Computed values

AgKSiO₃ (C2/c) | PBE0@PBE | theoretical band gap: 3.82 eV
ordered In₀.₈Al₀.₂P (I4̄), (100) surface, d_slab = 9.3 Å | PBE | mean distance to the nearest neighbour: 2.497 Å | distance between the film's outermost nuclei: 9.463 Å | shortest distance between two atoms: 2.297 Å
BiSb₃Se₂Te₄ (Pm), 2D slab, 2L | PBEsol+D3 | mean electron mass: 0.08 m_e
Cu₂PdPt (C2/m) | EAM (force field) | bulk modulus: 170 GPa
CuBe₃O₄ (Amm2), F atom occupying an O lattice site (next to 4 Be), 1 out of 16 | PBEsol (remark: doubtful) | density of states within about 0.4 eV of the Fermi level: 0.343 states/eV per atom
In2Al2SeS5 (C2) | PET-MAD-S 1.6 (machine-learned potential) | shear modulus (Hill average): 35.21 GPa | Young's modulus (Hill average): 93.25 GPa | highest zone-centre vibration of the computed cell: 364.2 cm⁻¹ | energy of mixing from InAlS3 and InAlSe3 in the R32 structure: 13.20 meV/atom | Poisson's ratio (Hill average): 0.324 | longitudinal speed of sound in a polycrystal: 5.621 km/s
rock salt ZrN (Fm3̄m), (110) surface, d_slab = 6.4 Å | LDA | work function: 3.35 eV; vs experiment: ZrN (Fm-3m): work function = 3.9 eV
Nb2CSn MAX phase (P63/mmc) | PBE | density of states within about 0.4 eV of the Fermi level: 0.486 states/eV per atom
Ti₂PbBaO₆ (I4mm) | PBEsol (remark: doubtful: the cell and its end members may not have kept one structure) | energy of mixing from BaTiO3 and PbTiO3 in the P4mm structure: 1.825 meV/atom
NaZnSb, (100) film, about 9 Å thick, with Sn for the outermost Zn | LDA | ionization energy: 3.91 eV
cubic ZnTe, (110) surface, d_slab = 17.3 Å | BLYP+U | ionization energy: 5.07 eV; vs experiment: ionisation energy = 5.76 eV ((110) face)
ordered Sn₀.₅Ge₀.₅Se (Pmc2₁), 2D slab, 1 monolayer | rVV10 | mean distance to the nearest neighbour: 2.658 Å | height between the outermost atoms: 2.730 Å | lattice constant a: 4.146 Å | lattice constant b: 4.463 Å
dhcp Pd (P63/mmc), (10-10) surface, 9.5 Å film | r2SCAN+rVV10 (remark: doubtful: it includes the strain energy of another functional's geometry) | surface energy: 1.94 J/m2; vs experiment: Pd (fcc, Fm-3m): mean surface energy = 2.1 J/m²
Sn₂RuPdLa (I4̄m2) | PET-MAD-S 1.6 (machine-learned potential) | volume: 22.5 Å³/atom
FeCo (Cmmm), (100) surface, d_slab = 6.9 Å | WC (remark: doubtful: it includes the strain energy of another functional's geometry) | surface energy: 3.55 J/m2
Al₃Ag (C2/m) | PBEsol | density of states within about 0.2 eV of the Fermi level: 0.324 states/eV per atom
Al₂Ga₃InN₆ (P3m1) | PBE | lattice constant a: 3.243 Å | lattice constant c: 15.89 Å
Cu3Au-type Zn₃Ti, (111) surface, d_slab = 13.4 Å | optB86b-vdW | work function: 4.09 eV
ordered Sn₀.₅Ge₀.₅O₂ (P2₁/c) | PBE | energy of formation: -1.47 eV/atom
chalcopyrite ZnSnP2 (I-42d), Bi substituting for Sn, 1 in 8 | PBE | theoretical gap between filled and empty levels: 0.000 eV
InBP₂ (R3m), Hg atom occupying an In lattice site, 1 out of 7 | PBEsol | density of states within about 0.4 eV of the Fermi level: 0.168 states/eV per atom
ordered Sc₃Mg₀.₅Cd₀.₅C (Fm3̄m) | vdW-DF-cx | shear modulus (Hill average): 48.59 GPa | Young's modulus (Hill average): 124.2 GPa | highest zone-centre vibration of the computed cell: 471.8 cm⁻¹ | energy of mixing from Sc3CdC and Sc3MgC in the Pm-3m structure: 7.145 meV/atom
β-GaS (P6₃/mmc) | PBE0 | theoretical widest gap near the Fermi level: 3.060 eV | theoretical gap between filled and empty levels: 3.060 eV; vs experiment: band gap = 2.53 eV
NiCo₃Si₄ (P2₁), (001) surface, d_slab = 8.9 Å | PBE | density of states within about 0.2 eV of the Fermi level: 0.501 states/eV per atom